Q: What does r2SCAN+rVV10 give for La4Mg3In (R-3m)?
A: The V/N is 30.8 A^3/atom.

Q: What does r2SCAN give for Ti₇V(CO₃)₁₆ (No. 2)?
A: The V/N is 11.5 A^3/atom.

Q: What does r2SCAN+U give for YFeGe₂O₇ (No. 12)?
A: The V/N is 12.4 A^3/atom.
In experiments on YFeGe2O7 (P21/m), the volume is 12.26 Å³/atom (diffraction).

Task: estimate the r2SCAN result for LaOs₂Si₂ (No. 139).
Answer: V/N 18.0 A^3/atom